DFT results

* HfCo2Si2 (I4/mmm): SevenNet-0 (machine-learned potential) enthalpy of formation -0.8 eV per atom
* Ca3Sn2PbSe6 (C2/m): LDA enthalpy of formation -1.4 eV per atom
* Cs4Au3Ag (Pmm2): rev-vdW-DF2 (remark: doubtful: it includes the strain energy of another functional's geometry) enthalpy of formation -0.2 eV per atom
* Ca2AuZn3 (Cm): r²SCAN enthalpy of formation -0.5 eV per atom
* SnSSe (P21/m): LDA (remark: doubtful: it includes the strain energy of another functional's geometry) enthalpy of formation -0.4 eV per atom
* NaInI4 (I-4): GGA-PBEsol (remark: doubtful: it relaxed to a cell whose proportions differ from the given one's by over 8%) enthalpy of formation -0.9 eV per atom
* Cu2AuZn3 (P4/mmm): HSE enthalpy of formation -0.2 eV per atom
* Hf2PtSe2S2Te2 (Cm): r2SCAN+D3(BJ) enthalpy of formation -1.1 eV per atom
* Ba2SrAg (P4mm): r²SCAN enthalpy of formation -0.1 eV per atom
* ditantalum nitride (P-31m): LDA enthalpy of formation -1.3 eV per atom [experiment: formation enthalpy = -270.7 kJ/mol (298.15 K, combustion bomb calorimetry)]
* BaYLiAg (I4/mmm): vdW-DF-cx enthalpy of formation -0.1 eV per atom
* MgZn4Se4Te (Cm): HSE enthalpy of formation -0.9 eV per atom
* ordered Mg0.6Zn0.4Se (I-4m2): r²SCAN enthalpy of formation -1.2 eV per atom
* ordered Cd0.75Hg0.25Te (R3m): GGA-PBEsol enthalpy of formation -0.3 eV per atom
* NaCaP (P4/nmm): r²SCAN enthalpy of formation -1.0 eV per atom
* Ta2VC (P63/mmc): r²SCAN enthalpy of formation -0.3 eV per atom